With HSE06+D3, we obtain for 2H-SnS2 in P-3m1 (remark: of the electrons alone, at long wavelengths) a refractive index of 2.61 and a birefringence of 0.385. In the lab, SnS2 (P-3m1) shows a refractive index of 2.16 (at 589 nm, least principal value) and a size of the birefringence of 0.69 (CdI2 type, single crystal, at 690 nm). With GGA-PBE, we obtain for perovskite PrScO₃ (remark: of the electrons alone, at long wavelengths) a refractive index of 2.22 and a birefringence of 0.0597. Experimentally, PrScO3 (Pnma) has a refractive index of 2.2 (film, ellipsometry at 400 nm). Calculations on rhombohedral KIO₃ (at the r2SCAN+D4 geometry) with r²SCAN (remark: of the electrons alone, at long wavelengths) yield a refractive index of 1.87 and a birefringence of 0.144. Experimentally, KIO3 (triclinic, P1) has a refractive index of 1.8343 (single crystal, at 589 nm, greatest principal value, 298 K). With r²SCAN, we obtain for 1:2 ordered perovskite Ba₃MgNb₂O₉ (at the r2SCAN+D4 geometry) (remark: of the electrons alone, at long wavelengths) a refractive index of 2.12 and a birefringence of 0.0326.